Computed values

SrCaRu2O6 (I-42m) was studied in PBE, where its a-axis length equals 5.489 Å, its lattice parameter c equals 7.990 Å, its mass density equals 5.875 g cm⁻³, its mean distance to the closest neighbouring atom equals 2.095 Å, its minimum first-shell distance around Ca equals 2.415 Å and its longest Ca bond length in the first coordination shell equals 2.415 Å.
Within LDA, Sn6CuAu5 (P-3m1, trigonal) is found to have an a-axis length of 4.266 Å, a lattice parameter c of 16.19 Å, a mass density of 11.46 g cm⁻³ and a mean distance to the closest neighbouring atom of 2.725 Å.
When unstrained Bi2Pb2Se5 (Bi2Pb2Se5 type, P-3m1) is measured, a = 4.22, c = 16.42 Å. Bi2Pb2Se5 (P-3m1, trigonal) (under biaxial strain of -2% in the (0001) plane) was studied in rev-vdW-DF2, where its a-axis length equals 4.162 Å, its lattice parameter c equals 17.13 Å, its mass density equals 7.931 g cm⁻³, its mean distance to the closest neighbouring atom equals 2.963 Å, its minimum first-shell distance around Pb equals 3.040 Å and its longest Pb bond length in the first coordination shell equals 3.050 Å.
Pb2SbNbO6 (Amm2, orthorhombic) was studied in PBEsol, where its a-axis length equals 8.085 Å, its lattice parameter b equals 6.109 Å, its lattice parameter c equals 6.318 Å, its mass density equals 7.717 g cm⁻³, its mean distance to the closest neighbouring atom equals 2.050 Å and its minimum first-shell distance around Nb equals 1.848 Å.
Within PBEsol, Nb2CO (P-6m2, hexagonal) (at 15 GPa) is found to have an a-axis length of 2.912 Å, a lattice parameter c of 5.740 Å, a mass density of 8.423 g cm⁻³ and a mean distance to the closest neighbouring atom of 2.199 Å.
Ge4SSe2Te (Pm) (+0.5% biaxial strain in the (001) plane) was studied in rev-vdW-DF2, where its a-axis length equals 4.473 Å, its lattice parameter b equals 3.939 Å, its lattice parameter c equals 11.05 Å, its mass density equals 5.189 g cm⁻³, its mean distance to the closest neighbouring atom equals 2.560 Å and its minimum first-shell distance around Ge equals 2.410 Å.
Ag5In3O4 (C2/m, monoclinic) (at 6 GPa) was studied in PBEsol, where its a-axis length equals 9.944 Å, its lattice parameter b equals 6.138 Å, its lattice parameter c equals 7.524 Å, its mass density equals 7.711 g cm⁻³, its mean distance to the closest neighbouring atom equals 2.237 Å and its minimum first-shell distance around O equals 2.070 Å.
Ti2Mo3Ni (P3m1) was studied in PBEsol, where its a-axis length equals 2.728 Å, its lattice parameter c equals 13.88 Å, its mass density equals 8.208 g cm⁻³, its mean distance to the closest neighbouring atom equals 2.657 Å, its minimum first-shell distance around Mo equals 2.634 Å and its longest Mo bond length in the first coordination shell equals 2.918 Å.
GaIn2Sb3 (Imm2, orthorhombic) was studied in PBEsol, where its a-axis length equals 4.502 Å, its lattice parameter b equals 13.51 Å, its lattice parameter c equals 6.369 Å, its mass density equals 5.700 g cm⁻³, its mean distance to the closest neighbouring atom equals 2.704 Å and its minimum first-shell distance around Sb equals 2.647 Å.
Within r²SCAN, Cs4As3Cl3 (Cm, monoclinic) (under biaxial strain of +1% in the (001) plane) is found to have an a-axis length of 10.45 Å, a lattice parameter b of 9.111 Å, a lattice parameter c of 9.497 Å, a mass density of 3.348 g cm⁻³, a mean distance to the closest neighbouring atom of 3.069 Å and a minimum first-shell distance around Cl of 3.307 Å.
Within PBEsol, CPb3 (P-4m2, tetragonal) (under biaxial strain of +1% in the (001) plane) is found to have an a-axis length of 3.598 Å, a lattice parameter c of 8.409 Å, a mass density of 9.664 g cm⁻³, a mean distance to the closest neighbouring atom of 2.541 Å, a minimum first-shell distance around C of 2.275 Å and a longest C bond length in the first coordination shell of 2.275 Å.
When unstrained Na2MgSn (P63/mmc) is measured, a = 5.049, c = 10.095 Å (single crystal, single-crystal X-ray diffraction). Na2MgSn (P63/mmc) (+1.5% biaxial strain in the (0001) plane) was studied in PBEsol, where its a-axis length equals 5.095 Å, its lattice parameter c equals 9.914 Å, its mass density equals 2.816 g cm⁻³, its mean distance to the closest neighbouring atom equals 3.104 Å, its minimum first-shell distance around Sn equals 2.942 Å and its longest Sn bond length in the first coordination shell equals 2.942 Å.
Within PBE, NiPdPtFe (Pmmm, orthorhombic) (under biaxial strain of -1.2% in the (001) plane) is found to have an a-axis length of 3.629 Å, a lattice parameter b of 3.797 Å, a lattice parameter c of 3.920 Å, a mass density of 12.79 g cm⁻³, a mean distance to the closest neighbouring atom of 2.626 Å and a minimum first-shell distance around Pd of 2.626 Å.
Pt4MoNbSi6 (Pm, monoclinic) (ε_[010] = -0.5%, uniaxial) was studied in PBEsol, where its a-axis length equals 5.477 Å, its lattice parameter b equals 3.513 Å, its lattice parameter c equals 9.209 Å, its mass density equals 10.66 g cm⁻³, its mean distance to the closest neighbouring atom equals 2.442 Å and its minimum first-shell distance around Si equals 2.393 Å.
When BeTe (zincblende, F-43m) is measured, the density is 5.09 g/cm³ (calculated density). Within PBEsol, wurtzite beryllium telluride is found to have an a-axis length of 3.953 Å, a lattice parameter c of 6.528 Å, a mass density of 5.136 g cm⁻³, a mean distance to the closest neighbouring atom of 2.427 Å, a minimum first-shell distance around Te of 2.427 Å and a longest Te bond length in the first coordination shell of 2.438 Å.
Within PBEsol, TiZrPbSrO6 (P4mm, tetragonal) (ε_[001] = +1.5%, uniaxial) is found to have an a-axis length of 3.972 Å, a lattice parameter c of 8.415 Å, a mass density of 6.629 g cm⁻³, a mean distance to the closest neighbouring atom of 2.078 Å, a minimum first-shell distance around Ti of 1.779 Å and a longest Ti bond length in the first coordination shell of 2.181 Å.